Simulation summary

When Sc₂Pd₂Pb in P4/mbm ((110) biaxial strain, ε = -1.5%) is calculated with r2SCAN-L (remark: doubtful), the density of states within about 0.2 eV of the Fermi level is 0.460 states/eV per atom.
We ran rVV10 on C₈H₅ClP₄ in P-1 and found that its energy of formation is 0.12 eV per atom.
When Pb₂CGe in R3m is calculated with DFT-r2SCAN, the lattice constant a is 4.091 Å, the lattice constant c is 20.87 Å, the density is 8.219 g/cm³, the mean distance to the nearest neighbour is 2.426 Å, the shortest distance from C to its first shell of neighbours is 2.295 Å and the longest distance from C to its first shell of neighbours is 2.452 Å.
When Ru2Ag2Co in R3m (spins parallel) is calculated with DFT-r2SCAN, the net moment is 0.35 μB per atom.
We ran DFT (LDA) on Na₂FeGeS₄ in C2 (magnetic moments in a 120° spiral) and found that its calculated band gap is 0.00 eV.
When Mn₄CuAl₅ in P4/mmm is calculated with DFT-PBEsol, the density of states within about 0.2 eV of the Fermi level is 0.501 states/eV per atom, the spin polarisation near the Fermi level is -32.39 %, the largest spin moment on one atom is 2.237 μB, the magnetocrystalline anisotropy (positive for an easy axis) is 0.119 meV/atom, the magnetocrystalline anisotropy per volume (positive for an easy axis) is 1.500 MJ/m³ and the orbital moment of the most magnetic element is 0.030 μB.
We ran DFT-PBEsol on Nb3SbO8F4 in Pmm2 and found that its volume is 14.9 Å³ per atom.
When MgSnP2O8 in C2/m is calculated with mBJ (remark: doubtful), the hole mass (harmonic mean over directions) is 2.658 m_e.
We ran rSCAN on wurtzite-derived BeSiN₂ and found that its calculated band gap is 5.82 eV.
When MgSnF6 in R-3 is calculated with DFT-HSE06, the volume is 14.5 Å³ per atom.
We ran DFT-PBEsol on CaCu5-type YCo₅ (+2% strain along the [11-20] axis, no transverse cell relaxation) and found that its net moment is 1.15 μB per atom. When unstrained YCo5 (P6/mmm) is measured, the saturation moment per atom is 1.388 μB.
When Co₂Al₂Pb in P-3m1 is calculated with r2SCAN-L, the volume is 15.5 Å³ per atom.
We ran DFT-PBEsol on Pd₃CoPtNi₅ in Pm and found that its volume is 12.2 Å³ per atom.
When YCo₂Ge₂ in I4/mmm is calculated with DFT-r2SCAN, the volume is 15.5 Å³ per atom.
We ran DFT-HSE06 on Hf2TaSi2Ge in Cmmm and found that its calculated band gap is 0.00 eV.
We ran DFT-r2SCAN on ZrNb2Ti3Ge2Si in Amm2 (+2.4% biaxial strain in the (010) plane) and found that its longest distance from Ge to its first shell of neighbours is 2.828 Å and its strain normal to the (010) plane is -1.624 %.